Computed values

crystal	space group	system	functional	remark	result	experimental value
ordered CdS$_{0.25}$Te$_{0.75}$	No. 160	-	r2SCAN	-	calculated direct gap E$_{g}$,dir 0.661 eV	-
FeIn$_{3}$	No. 136	at the lattice parameters of RuIn$_{3}$	HSEsol	-	average DOS within approximately ±0.4 eV of the Fermi level 0.331 states/eV per atom; degree of spin polarisation around E$_{F}$ 1.68 %; largest on-site spin moment 2.879 μ_B	-
Zr4PdNi	I422	-	optB88-vdW	-	average DOS within approximately ±0.2 eV of the Fermi level 1.158 states/eV per atom	-
AgCu$_{3}$Al$_{6}$	No. 156	-	HSEsol	-	V/N 15.2 Å3/atom	-
C$_{56}$H$_{62}$Sn$_{2}$	No. 2	-	LDA	-	calculated energy gap 1.26 eV	-
Ag$_{6}$GeSO$_{8}$	No. 141	-0.5% equibiaxial strain in (001)	r2SCAN	-	V/N 13.9 Å3/atom	unstrained Ag6GeSO8 (I41/amd): volume 14.42 Å³/atom (diffraction)
Ge$_{2}$Sb$_{2}$Te$_{3}$S$_{2}$	No. 8	-	r2SCAN	-	formation enthalpy -0.07 eV/atom	-
CaAg$_{2}$Ge$_{2}$	No. 139	+3% equibiaxial strain in (001)	PET-OMAD-S (machine-learned potential)	-	elastic strain energy 9.393 meV per atom; mean in-plane stress σ$_{∥}$ (positive = tensile) 2.280 GPa	-
HP3-SiS$_{2}$	-	+2.4% [110]/[001] shear strain	PBEsol+D3(BJ)	-	elastic strain energy 1.590 meV per atom; τ$_{shear}$ 1.045 GPa	-
Pd2Au3AgIn3	P-62m	-	PBEsol	-	formation enthalpy -0.23 eV/atom	-
TaVSi$_{6}$C$_{8}$	No. 6	+3% axial strain in the [100] direction	MACE-MPA-0 (machine-learned potential)	-	elastic strain energy 9.272 meV per atom; uniaxial stress (+ tensile, − compressive) 8.885 GPa	-
MgNa$_{2}$SiSe$_{4}$	No. 121	-	r2SCAN	-	V/N 27.3 Å3/atom	-
ordered Cd$_{0.5}$Zn$_{0.5}$Se	No. 26	-	PBEsol	-	directionally averaged hole effective mass (harmonic mean) 0.206 mₑ	-
InGa$_{2}$B$_{2}$Bi$_{5}$	No. 160	+2.4% equibiaxial strain in (0001)	PBEsol	doubtful	elastic strain energy 8.430 meV per atom	-
ordered AlSb$_{0.5}$P$_{0.5}$	No. 122	at a pressure of 2 GPa	HSE06	-	calculated energy gap 1.35 eV	-
TlInSe	No. 12	+1% equibiaxial strain in (001)	r2SCAN	-	average DOS within approximately ±0.2 eV of the Fermi level 0.153 states/eV per atom	-
Pt$_{3}$Pd$_{2}$In	No. 70	-	vdW-DF2	-	calculated energy gap 0.00 eV	-
BiVF$_{6}$	No. 148	-	LDA+U	-	largest on-site spin moment 1.845 μ_B	-
Al$_{4}$N$_{3}$P	No. 38	-	r2SCAN	-	v$_{t}$ (polycrystal) 5.497 km/s; Debye characteristic temperature from elastic data 781.5 K	-
α-UH₂O₄	-	-	HSE06	-	calculated energy gap 3.93 eV	-
K2MnGeF6	R-3	spins up-up-down	r2SCAN50	doubtful: the k-mesh, or the interpolation on it, may be too coarse	energy difference ΔE with respect to the FM-initialised solution -1.226 meV per Mn atom	-
ordered NaCdP$_{0.5}$Sb$_{0.5}$	No. 160	-	PBEsol	-	lowest ω$_{opt}$(Γ) (< 0 if imaginary) 56.32 cm⁻¹	-
Mn$_{5}$CoZn$_{4}$	No. 123	-	PBEsol	-	lowest ω$_{opt}$(Γ) (< 0 if imaginary) 87.91 cm⁻¹	-
Ti$_{3}$Rh$_{6}$SnPb$_{2}$	No. 71	at the lattice parameters of Ti$_{3}$Rh$_{6}$SnGe$_{2}$	r2SCAN	-	mean NN distance 2.674 angstrom; average distance from the Pb site to its 12 nearest neighbors 2.760 angstrom	-